Simulation summary

- MgHAsO<sub>4</sub> [P2/c, monoclinic]: r2SCAN+D3 magnetic moment 0.00 μB per atom
- Ba<sub>2</sub>Sb [I422, tetragonal]: r2SCAN computed VBM–CBM gap 0.00 eV
- CsLiH<sub>2</sub> [P4/nmm, tetragonal]: PBE density ρ 3.11 g cm⁻³, decomposition energy (negative if stable) 52 meV per atom, energy of cohesion 1.95 eV/atom
- Be<sub>4</sub>Cl<sub>3</sub>F<sub>5</sub> [P1, triclinic]: r2SCAN density ρ 2.04 g cm⁻³, decomposition energy (negative if stable) 29 meV per atom, energy of cohesion 4.71 eV/atom
- Cs<sub>2</sub>WO<sub>3</sub>Te [Cmc2<sub>1</sub>, orthorhombic]: r2SCAN+rVV10 shear modulus G 7 GPa, Young's modulus 18 GPa
- NiAs-type RhBi: r2SCAN volume 21.0 Å^3/atom; vs experiment: volume 20.55 Å³/atom (diffraction)
- ZnMn3O4 [P-1]: r2SCAN+U density ρ 4.51 g cm⁻³, decomposition energy (negative if stable) 46 meV per atom
- CsCrCl<sub>3</sub> [C2/c, monoclinic]: r2SCAN+rVV10 density ρ 3.57 g cm⁻³, energy of cohesion 3.58 eV/atom
- UTi<sub>4</sub>N<sub>5</sub> [R-3m, rhombohedral]: r2SCAN computed VBM–CBM gap 0.00 eV
- Cs2CaCoO4 [P21/m]: PBEsol, on the structure from r2SCAN+U, of the electrons alone, at long wavelengths n (PBEsol) 2.110, PBEsol birefringence 0.240
- NiCrO<sub>3</sub> [R-3, rhombohedral], start: HSE06: spin-polarised G₀W₀@HSE06 (with PBE+U's spin-orbit coupling added) QP band gap E<sub>g</sub> (G0W0/HSE06, with SOC) 1.68 eV, energy separation between spin-up and spin-down conduction band minima from one-shot GW on HSE06 with spin-orbit interaction 1.18 eV, E(lowest empty d) − E<sub>CBM</sub> (G₀W₀/HSE06 + SOC) 0.00 eV
- Li<sub>2</sub>CoS<sub>2</sub> [Fdd2, orthorhombic]: r2SCAN magnetic moment 0.00 μB per atom
- Cu<sub>4</sub>TiSe<sub>4</sub> [P-43m, cubic]: PBE enthalpy of formation -0.49 eV/atom
- C49-TiSi<sub>2</sub>: PBE density ρ 4.01 g cm⁻³, decomposition energy (negative if stable) -50 meV per atom, energy of cohesion 5.36 eV/atom, N(E<sub>F</sub>) 0.26 per eV per atom; vs experiment: density 3.85 g/cm³ (C49, X-ray)
- Cs<sub>6</sub>OI<sub>2</sub> [Fm-3m, cubic]: r2SCAN+rVV10 volume 53.7 Å^3/atom
- AgV2O5 [C2/m]: r2SCAN density ρ 5.12 g cm⁻³, decomposition energy (negative if stable) 5 meV per atom, energy of cohesion 5.47 eV/atom
- Tm<sub>3</sub>Pt<sub>4</sub>Ge<sub>4</sub> [Immm, orthorhombic]: PBE (remark: 4f moments left out) magnetic moment 0.00 μB per atom
- ZrTeSe [P3m1]: r2SCAN+rVV10 enthalpy of formation -1.31 eV/atom
- LiZnAl3P4 [P-4m2]: r2SCANh computed direct gap E<sub>g</sub>^dir 2.00 eV, density ρ 2.73 g cm⁻³
- HfGeBr6 [P312]: HSE06+D3 volume 30.3 Å^3/atom
- W<sub>3</sub>MoO<sub>8</sub> [P1, triclinic]: r2SCAN density ρ 9.70 g cm⁻³, decomposition energy (negative if stable) -7 meV per atom, energy of cohesion 6.47 eV/atom, N(E<sub>F</sub>) 0.15 per eV per atom
- YF5 [Cmmm]: PBE volume 14.6 Å^3/atom
- Rb<sub>2</sub>LiMoCl<sub>6</sub> [R3, rhombohedral]: r2SCAN+U+rVV10 enthalpy of formation -1.87 eV/atom
- perovskite NaCoF<sub>3</sub>: PBE enthalpy of formation -2.15 eV/atom